First-principles data

With CHGNet 0.3.0 (machine-learned potential), we obtain for tetragonal NiLaBN in P4/nmm a volume per atom of 13.0 Å3/atom. In the lab, NiLaBN (P4/nmm) shows a volume of 13.29 Å³/atom (diffraction).

Calculations on tetragonal Zn4GeSiO8 in I-4 with LDA yield an electron band mass of 0.30 m0.

Calculations on Heusler SnCuRh2 with r²SCAN yield a near-Fermi-level density of states (DOS, window half-width ≈ 0.2 eV) of 0.384 states/eV per atom and an avg. Fermi velocity vF of 5.346 10⁵ m/s.

With r²SCAN, we obtain for tetragonal Ti2CaBaO6 in P4/mmm (-0.8% equibiaxial strain in (110)) a calculated bandgap of 2.16 eV.

With r²SCAN, we obtain for Zr2Cd in I4/mmm a near-Fermi-level density of states (DOS, window half-width ≈ 0.2 eV) of 0.850 states/eV per atom.

Calculations on hexagonal InBNP in P-6m2 with PBE+D2 yield an enthalpy of formation of 0.44 eV atom⁻¹.

With PET-OMat-S (machine-learned potential), we obtain for rhombohedral AlScN2 in R-3m (R-3m ordering, 12% unlike pairs) a volume per atom of 10.0 Å3/atom.

With PET-OMAD-S (machine-learned potential), we obtain for Ta3WC2N2 in Cm (+1.2% biaxial strain in the (100) plane) a strain energy Es of 6.295 meV/atom and an average in-plane normal stress (+ tensile, − compressive) of 7.573 GPa.

Calculations on simple cubic Ge in Pm-3m with PBEsol yield a unit cell dimension a of 2.667 Å, a mass density of 6.361 g/cm³, a mean nearest-neighbour distance of 2.667 Å and a minimum distance from Ge to any other atom of 2.667 Å. As measured, Ge (diamond, Fd-3m) has a density of 5.32 g/cm³ (298 K).

Calculations on monoclinic Ti2P2As3I3 in Cm (+1.5% [010] uniaxial strain) with PBE+D3(BJ) yield a near-Fermi-level density of states (DOS, window half-width ≈ 0.2 eV) of 0.449 states/eV per atom, a strain energy Es of 1.030 meV/atom and a σ (uniaxial, tension positive) of 0.835 GPa.

With LDA, we obtain for monoclinic Ir3Fe3AsP2 in Pm (remark: doubtful: it includes the strain energy of another functional's geometry) an enthalpy of formation of -0.22 eV atom⁻¹.

Calculations on cubic SnNi4Lu in F-43m (+0.5% equibiaxial strain in (001)) with PW91 yield a calculated bandgap of 0.00 eV.

Calculations on monoclinic V2CoS2Se2 in Cm (+1% biaxial strain parallel to (001), zero out-of-plane strain) with WC yield a near-Fermi-level density of states (DOS, window half-width ≈ 0.2 eV) of 0.684 states/eV per atom.

Calculations on BaZrO2 in R3m (-3% uniaxial strain along [0001]) with PBE yield an avg. Fermi velocity vF of 1.844 10⁵ m/s, a strain energy Es of 5.206 meV/atom and a σ (uniaxial, tension positive) of -2.451 GPa.

With SevenNet-l3i5 (machine-learned potential), we obtain for orthorhombic Ga2PAs in Pmm2 a volume per atom of 22.1 Å3/atom.

With r2SCAN+D3(BJ)-ATM, we obtain for hexagonal InS (indium monosulfide) in P63mc a directional harmonic mean hole mass ⟨1/mh*⟩⁻¹ of 0.355 m0.

With LDA, we obtain for tetragonal CuAgTi2 in P4mm an enthalpy of formation of -0.11 eV atom⁻¹.

With r²SCAN, we obtain for tetragonal In2SrSi2 in I4/mmm an enthalpy of formation of -0.13 eV atom⁻¹.

Calculations on TiNiGe2 in Pmn21 with PBE yield an enthalpy of formation of -0.31 eV atom⁻¹.

Calculations on orthorhombic Al4P2AsSb in Amm2 with GFN1-xTB (tight binding) (remark: without LO-TO splitting) yield a highest phonon wavenumber at q = 0 (without LO–TO splitting) of 414 cm⁻¹.

With r²SCAN, we obtain for Nb3MoO6 in R3 a volume per atom of 11.3 Å3/atom.

Calculations on orthorhombic Si3GeSn2 in Imm2 with MACE-MPA-0 (machine-learned potential) yield a compression modulus of 63 GPa.

With PBEsol, we obtain for a sheet of Hf2ZrS6 (+1.5% biaxial strain in its plane) a calculated bandgap of 1.23 eV.

Calculations on cubic hafnium oxide in Fm-3m with r²SCAN yield a directional harmonic mean hole mass ⟨1/mh*⟩⁻¹ of 0.710 m0.